Computed values

r²SCAN+rVV10 run on Ba6RhS2Cl3 (C2/m) finished: heat of formation = -2.0 eV per atom
GW (G0W0 from r²SCAN) run on MnBr2 (P-3m1) finished: calculated energy band gap = 5.2 eV; vs lab value: MnBr2 (P-3m1): band gap 4.4 eV (film, 1 layer, 1.7 K, scanning tunnelling spectroscopy)
DFT-r2SCAN run on Mn2MoWP4 (#187) finished: average Bader volume of W = 14.0 Å3, average Bader volume of Mo = 13.6 Å3, average Bader volume of Mn = 9.7 Å3, average Bader volume of P = 16.1 Å3
DFT-r2SCAN run on AlAu4Ti (#12) finished: shortest Au–Al distance = 2.74 angstrom, smallest gold–gold separation d_min = 2.76 angstrom, shortest Ti–Au distance = 2.79 angstrom
DFT-HSE06 run on TaNdNaKO5 (#129) (remark: 4f levels left out) finished: calculated energy band gap = 5.0 eV
DFT-r2SCAN run on ZrNiRu2B (P4/mmm) finished: mean ε2 over 800–2500 nm (interband only, no Drude term) = 20
DFT-r2SCAN run on GaCu2Y (#194) finished: resistivity–mean free path product along the worst axis = 16.5 ×10⁻¹⁶ Ω m²
DFT-r2SCAN run on GaNi2La (#59) finished: incompressibility = 87 GPa
DFT-r2SCAN run on PdNi2Ge2 (#71) finished: 3d-projected electron count per Ni site in the occupied bands = 8.9, E_F-referenced center of mass of the occupied Ni 3d partial DOS = -2.20 eV, 4d-projected electron count per Pd site in the occupied bands = 9.3, E_F-referenced center of mass of the occupied Pd 4d partial DOS = -3.55 eV, 4s-projected electron count per Ge site in the occupied bands = 1.5, E_F-referenced center of mass of the occupied Ge 4s partial DOS = -9.54 eV
r²SCAN+U run on CrK2O3 (#15) finished: electron band mass = 8.30 m_e
DFT-r2SCAN run on CuNi9Ge2 (#123) finished: electronic density of states at the Fermi level N(E_F) = 0.79 per eV per atom
DFT-r2SCAN run on Sr2Pt3AuSi4 (P-4m2) finished: resistivity–mean free path product along the worst axis = 59.3 ×10⁻¹⁶ Ω m²
DFT-r2SCAN run on PdRh3Y2Ge4 (#115) finished: zz component of the Y electric-field-gradient tensor in its principal axis system = 3.21 ×10²¹ V/m², EFG asymmetry parameter η at the Y site = 0.18, zz component of the Pd electric-field-gradient tensor in its principal axis system = 2.08 ×10²¹ V/m², EFG asymmetry parameter η at the Pd site = 0.00, modulus of the palladium nuclear quadrupole coupling e²Qq/h = 33.1 MHz, position of the highest-frequency peak in the palladium NQR spectrum = 9.94 MHz
DFT-r2SCAN run on NiYP (#187) finished: Bader partial charge averaged over Y sites = 1.77 e, Bader partial charge averaged over Ni sites = -0.50 e, Bader partial charge averaged over P sites = -1.27 e
DFT-r2SCAN run on GaScMnS4 (#62) finished: heat of formation = -1.4 eV per atom
DFT-HSE06 run on V3MgO8 (#14) finished: maximum absolute site-projected moment within V spheres = 0.71 μ_B, maximum absolute site-projected moment within O spheres = 0.10 μ_B
r²SCAN+rVV10 run on Co2PdSe6 (C2/m) finished: small-sphere absorption in water over the 400–700 nm range = 15 μm²/μm³, small-sphere absorption in water over the 700–1350 nm range = 5.4 μm²/μm³
DFT-r2SCAN run on Ba2Zn(BO3)2 (C2/m) finished: shortest B–O distance = 1.38 angstrom, shortest Zn–O distance = 2.08 angstrom, shortest Ba–O distance = 2.74 angstrom
DFT-r2SCAN run on NbCoZn2 (F-43m) finished: interband part of Im ε(ω) at a photon energy of 3 eV = 19, interband part of Im ε(ω) at a photon energy of 5 eV = 9.5
r²SCAN+U run on CoZn2F6 (#146) finished: shortest Zn–F distance = 1.99 angstrom, shortest Co–F distance = 2.00 angstrom
r²SCAN+U run on BaLuFe4O7 (P21) finished: heat of formation = -2.2 eV per atom
r²SCAN+rVV10 run on SnPaLi2Cl8 (#2) finished: zz component of the Li electric-field-gradient tensor in its principal axis system = 0.085 ×10²¹ V/m², EFG asymmetry parameter η at the Li site = 0.39, modulus of the lithium nuclear quadrupole coupling e²Qq/h = 0.083 MHz, position of the highest-frequency peak in the lithium NQR spectrum = 0.042 MHz, zz component of the Sn electric-field-gradient tensor in its principal axis system = -9.43 ×10²¹ V/m², EFG asymmetry parameter η at the Sn site = 0.72
r²SCAN+rVV10 run on N4H4O4 (#14) finished: electron band mass = 5.40 m_e
DFT-r2SCAN run on AlNi2Ti5Zr2 (#127) finished: ω_p = 2.89 eV, rms band velocity at the Fermi level = 2.51 ×10⁵ m/s, resistivity–mean free path product (ρλ) = 16.4 ×10⁻¹⁶ Ω m², lowest Drude plasma frequency = 1.54 eV, max. plasma freq. = 4.50 eV, electrical resistivity times electron mean free path (ρ·λ) for transport along the best axis = 7.03 ×10⁻¹⁶ Ω m²